formula, symmetry, system, method, remark, result, measured
cadmium dichloride, R-3m, -1.5% strain applied along the [1-100] axis, PBE+D3(BJ), without LO-TO splitting, highest phonon wavenumber at q = 0 (without LO–TO splitting) 226 cm⁻¹, -
Sb2TeSe, P3m1, "+2% biaxial strain in the (0001) plane, other dimensions held", PBE+D3(BJ), -, mean nearest-neighbour (NN) spacing 2.962 angstrom; shortest Sb–neighbor distance in the first coordination shell 2.864 angstrom; longest Sb bond length in the first coordination shell 3.365 angstrom, -
Al2InP3, P3m1, -1% strain applied along the [1-100] axis, DFT-PBE, -, static εr 11, -
Cd2SeTe, P3m1, -1% uniaxial strain along [1-100], DFT-PBEsol, -, volume 31 Å^3/atom, -
B3 silver monochloride, -, +3% axial strain along [110] at fixed cross-section, HSE06@PBE, -, computed Eg^dir 2.771 eV, "unstrained AgCl (phase not stated): smallest direct gap = 5.46 eV (4.2 K, exciton peak plus binding energy, optical absorption)"
bismuth sulphide, Pnma, +1% strain applied along the [010] axis, PET-MAD-S 1.6+D3(BJ) (machine-learned potential), -, volume 25 Å^3/atom, unstrained Bi2S3 (Pnma): volume = 25.11 Å³/atom (diffraction)
hcp Pd, P63/mmc, +1% biaxial strain in the (10-10) plane, GFN1-xTB (tight binding), -, volume 16 Å^3/atom, unstrained Pd (Fm-3m): volume = 14.75 Å³/atom (diffraction)
SnMg2GeO6, R3, -, rigid-ion Morse (force field), -, lowest zone-center optical phonon frequency (negative if imaginary) 179.5 cm⁻¹, -